1. Bi2STe2 (R-3m, #166), biaxial ε∥ = +1.6%, (0001) plane: PBE+D3(BJ) strain normal to the (0001) plane -1.904 %
2. 1T-HfSe2 (P-3m1): DFT (PBE) calculated smallest direct gap 1.429 eV; vs observed: smallest direct gap 2.02 eV (1T, reflectivity)
3. AsGaP2Sb2 (P3m1, #156): DFT (PBE) formation energy 0.09 eV per atom
4. Re2SSe3, sheet: DFT (PBEsol) mean distance to the nearest neighbour 2.439 Å, height between the outermost atoms 3.555 Å, lattice constant a 3.081 Å, lattice constant b 5.824 Å, mean distance from the Re site to its 6 nearest neighbours 2.498 Å
5. B2MgNi2O6 (Pnnm, #58): PBE+U formation energy -2.33 eV per atom
6. Hg2Te3Zn (Imm2, #44), uniaxial strain ε = +3% along [010]: Stillinger-Weber (force field) energy relative to the unstrained cell 3.996 meV/atom, uniaxial stress, positive in tension 1.374 GPa
7. α-nickel(II) sulfide, uniaxial strain ε = +2% along [1-100]: SevenNet-l3i5 (machine-learned potential) lowest optical phonon at the zone centre (negative if imaginary) 75.89 cm⁻¹
8. AgGaSeS (I212121): vdW-DF-cx formation energy -0.49 eV per atom
9. silver phosphate (C2/c, #15), biaxial ε∥ = -2%, (010) plane: PET-OMat-S (machine-learned potential) energy relative to the unstrained cell 2.689 meV/atom, mean in-plane stress, positive in tension -1.506 GPa
10. silver bismuth selenide (P3m1, #156): GW (G0W0@PBE) calculated smallest direct gap 1.624 eV
11. AlAs3B5N3 (C2, #5): PBE+D3(BJ) formation energy -0.15 eV per atom
12. ordered CdS0.8Se0.2 (R3m, #160), P = 6 GPa: DFT (PBEsol) volume 23.4 Å³ per atom